| formula | space group | case | experimental value | method | remark | result |
|---|---|---|---|---|---|---|
| (110) La₂YNi surface | #62 | slab thickness = 8.6 Å | - | GGA-PBEsol | - | mean nearest-neighbour distance 2.676 Å; film thickness (nucleus to nucleus) 6.502 Å; minimum atomic pair distance r_min 2.575 Å |
| Hg2Zn3Se3Te2 | Cm | In substituting for Zn (site 1 of 3), 1 in 9 | - | GGA-PBEsol | - | ΔE_sub 0.9 eV |
| YScAsTe | R3m | (11-20) surface, 6.0 Å film | - | HSEsol | doubtful: it includes the strain energy of another functional's geometry | specific surface energy 1.2 J/m2 |
| monoclinic Rb₂KYF₆ | - | neutral Y vacancy, 40-atom cell, chemical potentials of the pure elements | - | r²SCAN | doubtful: it includes the strain energy of another functional's geometry | energy of formation 19.5 eV |
| SrLaGa₂ | #2 | - | - | r²SCAN | - | cell parameter a 4.361 Å; lattice constant b 6.353 Å; lattice constant c 9.098 Å |
| LaCuO3 | R-3c | Ta substituting for Cu, 1 in 8 | - | optB88-vdW | - | near-Fermi-level density of states (DOS, window half-width ≈ 0.4 eV) 0.254 states/eV per atom |
| Nb3Te | Pm-3n | Sc substituting for Nb, 1 in 24 | - | optB88-vdW | - | near-Fermi-level density of states (DOS, window half-width ≈ 0.4 eV) 0.544 states/eV per atom |
| SrGeF | #166 | - | - | r²SCAN | - | ΔEf -2.4 eV/atom |
| CeCuOTe | P4/nmm | (100) surface, 12.1 Å film | - | GGA-PBEsol | - | E_vac − EF 2.5 eV |
| zincblende magnesium monosulfide | - | - | MgS (Fm-3m): volume = 17.61 Å³/atom (diffraction) | SCAN | - | volume per atom 23 Å3/atom |
| WCo₃Al₂ | #123 | - | - | GGA-PBEsol | - | near-Fermi-level density of states (DOS, window half-width ≈ 0.2 eV) 0.470 states/eV per atom |
| Ca₂ScPt₇P₃ | #119 | neutral Pt-on-P antisite defect (4-fold site), 26-atom cell, chemical potentials of the pure elements | - | r²SCAN | - | energy of formation 3.0 eV |
| La₄CuZn | #123 | neutral La-on-Cu antisite defect, 24-site supercell | - | HSE | - | near-Fermi-level density of states (DOS, window half-width ≈ 0.4 eV) 0.907 states/eV per atom |
| Ca₅Ag₂Al | #69 | - | - | r²SCAN | - | near-Fermi-level density of states (DOS, window half-width ≈ 0.4 eV) 0.627 states/eV per atom |
| Pu₂Zn₃Ga | #166 | - | - | r²SCAN | - | calculated energy band gap 0.0 eV |
| ZrPtPd2 | Cmcm | (001) surface, 9.2 Å film | - | r²SCAN | - | near-Fermi-level density of states (DOS, window half-width ≈ 0.2 eV) 0.281 states/eV per atom |